DFT results

MgBi2O6 [P42/mnm], (100) surface, 9.7 Å film
functional: LAK
computed band-gap energy: 0.98 eV
lab value: bulk MgBi2O6 (trirutile, P42/mnm): band gap = 1.66 eV (powder, UV-Vis diffuse reflectance)

tetragonal Hf₂Si₂SeS [P4mm, #99]
functional: HSE06
computed band-gap energy: 0.00 eV

monoclinic HfSnO₄ [P2₁/m, #11], (100) facet, d_slab = 11.3 Å
functional: HSE06@PBE
computed band-gap energy: 3.72 eV

SiGe [P3m1]
functional: PBE
computed band-gap energy: 0.49 eV
lab value: Si0.5Ge0.5 (alloy, amorphous): optical gap = 1.45 eV (film, hydrogenated a-Si,Ge:H, about 50 at.% Ge, glow discharge, Tauc plot)

rhombohedral InGaSSe [R3m, #160], two-dimensional (2D) nanosheet, thickness 1 layer
functional: LDA
computed band-gap energy: 1.34 eV

Si3CGe2 [P3m1], (11-20) surface, 3.6 Å film
functional: PBE
computed band-gap energy: 0.55 eV

monoclinic Ge₄SeS₃ [Pm, #6]
functional: GW (G₀W₀@PBE)
computed band-gap energy: 1.27 eV

thorite (ThSiO₄), (110) facet, d_slab = 5.0 Å
functional: r2SCAN
computed band-gap energy: 4.37 eV

orthorhombic La₃Pb₇ [Cmmm, #65]
functional: r2SCAN
computed band-gap energy: 0.00 eV

orthorhombic HfZrC [Pmn2₁, #31], (100) facet, d_slab = 6.6 Å
functional: LDA
computed band-gap energy: 0.00 eV

GaN, (101̄0) facet, d_slab = 5.6 Å
functional: LDA
computed band-gap energy: 1.83 eV
lab value: bulk GaN (wurtzite, P63mc): band gap = 3.44 eV (300 K)

1T-HfSe2 [P-3m1]
functional: PBE+D3(BJ)
computed band-gap energy: 0.27 eV
lab value: band gap = 1.1 eV

NaCl-type LiI
functional: PBEsol
computed band-gap energy: 4.29 eV
lab value: band gap = 5.9 eV

Bi₃SbS₆, two-dimensional (2D) nanosheet
functional: HSE06@PBE
computed band-gap energy: 1.78 eV

tetragonal SiGe₅ [I4̄m2, #119], (100) facet, H-terminated 8.0 Å slab
functional: HSE06@PBE
computed band-gap energy: 1.83 eV

GaAl2N3 [R3]
functional: HSE06@PBE
computed band-gap energy: 4.49 eV
lab value: GaAl2N3 (alloy, P63mc): band gap = 4.87 eV (film, optical transmittance and reflectance)

monoclinic InAlGaN₃ [Cm, #8]
functional: HSE06@PBE
computed band-gap energy: 2.42 eV

2H-WTe₂, two-dimensional (2D) nanosheet, 3-layer slab
functional: HSE06
computed band-gap energy: 1.36 eV
lab value: WTe2 (1T' monolayer, Pmn21): band gap = 0.06 eV (monolayer, film, ARPES)

tetragonal CoAgAl [I4mm, #107], (100) facet, d_slab = 4.4 Å
functional: PBE
computed band-gap energy: 0.00 eV

ZnGeAs₂, slab cut parallel to the (110) plane, ~8 Å thick, outermost As replaced by Bi
functional: LAK
computed band-gap energy: 0.30 eV

CaF2 [Pmc21], (010) surface, 12.5 Å film
functional: HSE06@PBE
computed band-gap energy: 8.02 eV
lab value: bulk CaF2 (Fm-3m): band gap = 12.0 eV (approximate value)

trigonal Ge₃Sn [P3̄m1, #164], (101̄0) facet, H-terminated 7.2 Å slab
functional: HSE06
computed band-gap energy: 1.31 eV

trigonal SiTe₂ [P3̄m1, #164]
functional: LDA (VWN)
computed band-gap energy: 0.00 eV

monoclinic TaAsO₅ [C2/c, #15]
functional: r²SCAN+rVV10
computed band-gap energy: 4.10 eV

Ga5P4As [Cm], (010) surface, 7.8 Å film
functional: PBE+D3
computed band-gap energy: 1.17 eV
lab value: bulk Ga5P4As (alloy, F-43m): band gap = 2.2 eV (300 K)

hexagonal WS₂ [P6₃/mmc, #194]
functional: GLLB-SC
computed band-gap energy: 1.36 eV
lab value: band gap = 1.35 eV (layer-type)

CuPt-ordered In2PAs [R3m], (11-20) surface, 4.2 Å film
functional: PBEsol
computed band-gap energy: 1.61 eV

hexagonal Mg₂STe [P6̄m2, #187]
functional: GW (G₀W₀@PBE)
computed band-gap energy: 1.96 eV

Co4HfZrSi2Ge2 [Amm2]
functional: LAK
computed band-gap energy: 0.00 eV

tetragonal LaGeSn [I4̄m2, #119], (100) facet, d_slab = 8.7 Å
functional: LDA
computed band-gap energy: 0.00 eV

trigonal TiSSe [P3m1, #156], two-dimensional (2D) nanosheet, 4-layer slab
functional: vdW-DF2
computed band-gap energy: 0.00 eV

monoclinic SnGe₂N₄ [P2₁/m, #11]
functional: PBEsol
computed band-gap energy: 1.13 eV